First-principles data

1. MnAu2Ga in Fm-3m, +1.2% uniaxial strain along [110]: GGA-PBEsol (remark: without LO-TO splitting) highest zone-center phonon 174 cm⁻¹
2. tetragonal VIr₂Rh in P4/mmm, +1% (110) biaxial strain: r²SCAN strain normal to the (110) plane -0.507 %
3. rhombohedral Sc₂OSeF₂ in R-3m: MS1 (remark: doubtful: it includes the strain energy of another functional's geometry) formation energy -3.18 eV per atom
4. orthorhombic MgScNO in Pmma: BEEF-vdW volume 12.7 Å³ per atom
5. trigonal Mg₂PbS₃ in P-3m1, -1% (0001) biaxial strain: GGA-PBEsol energy relative to the unstrained cell 1.654 meV/atom, mean in-plane stress, positive in tension -1.273 GPa
6. cubic In₃BN₄ in P-43m, pressurized to 9 GPa: PET-OMat-S (machine-learned potential) volume 12.2 Å³ per atom
7. rhombohedral La₃FeBi in R3m: GGA-PBEsol lattice constant a 7.324 Å, lattice constant c 9.047 Å, density 8.079 g/cm³, mean distance from Fe to its 6 nearest neighbours 2.603 Å
8. La2Au3Ga in Pmm2: r²SCAN formation energy -0.90 eV per atom
9. CoSn2 in I4/mcm, +2.4% uniaxial strain along [100], other dimensions held: PET-OMat-S (machine-learned potential) (remark: without LO-TO splitting) highest zone-center phonon 206 cm⁻¹
10. Ca3AgSn2 in P4/mmm: SevenNet-l3i5 (machine-learned potential) lowest optical phonon at the zone centre (negative if imaginary) 45.84 cm⁻¹
11. cubic BeTe in F-43m: DD-RSH-CAM calculated band gap 2.94 eV; vs measured: band gap 2.7 eV (zincblende)
12. monoclinic ordered CaZnS₁.₅Se₀.₅ in Pm: AM05 formation energy -1.25 eV per atom
13. tetragonal Al₄Pb in I4/m: r²SCAN density 5.347 g/cm³, mean distance to the nearest neighbour 2.843 Å, lattice constant a 6.771 Å, lattice constant c 4.269 Å, mean distance from the Pb site to its 12 nearest neighbours 3.068 Å
14. tetragonal MgZrZn in P4/nmm, +1.2% (001) biaxial strain: HSE12s volume 20.2 Å³ per atom
15. trigonal In₂GaTe₂Se in P-3m1, +3% (11-20) biaxial strain: SevenNet-0 (machine-learned potential) energy relative to the unstrained cell 4.804 meV/atom, mean in-plane stress, positive in tension 0.830 GPa
16. orthorhombic Cu₂In₄SbAsTe₄ in C222: GGA-PBEsol bulk modulus 50 GPa